LDA predicts that CsTlIn₂ICl₃ (Cm) (remark: doubtful: it includes the strain energy of another functional's geometry) has an energy relative to the Pm order of -16.47 meV/atom.

PBEsol gives VFe₂Pd₆ (Fmmm) (-1% [001] uniaxial strain) (remark: doubtful) a lattice constant a of 3.849 Å, a lattice constant b of 11.25 Å, a lattice constant c of 11.38 Å, a density of 10.80 g/cm³, a mean distance to the nearest neighbour of 2.597 Å and a shortest distance from Pd to its first shell of neighbours of 2.594 Å.

PBEsol gives Ti2W5 (C2/m) a density of states within about 0.2 eV of the Fermi level of 0.791 states/eV per atom.

HSE06 predicts that ordered Mg₀.₅Hg₀.₂₅Cd₀.₂₅Te (P3m1) (keeping the Mg₂HgZnTe₄ lattice) has a mean distance to the nearest neighbour of 2.767 Å and a mean distance from the Cd site to its 4 nearest neighbours of 2.798 Å.

PBEsol+DMFT predicts that MnCo₈Pt₂Pd (Amm2) has a largest lasting moment of a d shell in the paramagnet of 3.681 μB and a largest instantaneous moment of a d shell of 3.823 μB.

r2SCAN-L predicts that NbMoTe₄ (P3̄m1) has a density of states within about 0.4 eV of the Fermi level of 0.468 states/eV per atom.

SCAN+rVV10 predicts that zinc metagermanate (P2₁/m) has a mean electron mass of 0.31 electron masses.

r2SCAN gives Ti₃O (R32) a lattice constant a of 5.137 Å, a lattice constant c of 28.62 Å, a density of 4.861 g/cm³, a mean distance to the nearest neighbour of 2.070 Å, a shortest distance from O to its first shell of neighbours of 2.069 Å and a longest distance from O to its first shell of neighbours of 2.075 Å.

HSE06 predicts that Fe₂Co₂Cu₅Au₃ (Cm) (biaxially strained by -1.5% in the (001) plane, cell otherwise fixed) has a theoretical band gap of 0.0 eV.

r2SCAN+D3(BJ) gives NbOBr₂I (C2) (remark: doubtful: it includes the strain energy of another functional's geometry) an energy of formation of -1.6 eV per atom.

TASK predicts that CsNbS₃ (Amm2) has a theoretical band gap of 1.7 eV.

PET-OMat-S (machine-learned potential) gives ordered HgSe₀.₅Te₀.₅ (Cm) an energy of formation of -0.2 eV per atom.

PBEsol+DMFT gives Fe₁₁Si (Cmmm) a theoretical band gap of 0.0 eV.

PET-OMat-S (machine-learned potential) gives Ni₂PdSn₂ (P3m1) an elastic constant C44 of 41.61 GPa, a Poisson's ratio (Hill average) of 0.338, a longitudinal speed of sound in a polycrystal of 4.568 km/s, a transverse speed of sound in a polycrystal of 2.262 km/s and an elastic Debye temperature of 295.3 K.

PBEsol predicts that orthorhombic MnCoSi has a lattice constant a of 5.618 Å, a lattice constant b of 3.614 Å, a lattice constant c of 6.806 Å, a density of 6.823 g/cm³, a mean distance to the nearest neighbour of 2.315 Å and a shortest distance from Si to its first shell of neighbours of 2.238 Å. As measured, it has a = 5.819, b = 3.691, c = 6.853 Å (diffraction, on the paper's own axes).

MACE-MPA-0 (machine-learned potential) predicts that Hf₂Nb₂CN (P3m1) has a lowest optical phonon at the zone centre (negative if imaginary) of 56.10 cm⁻¹.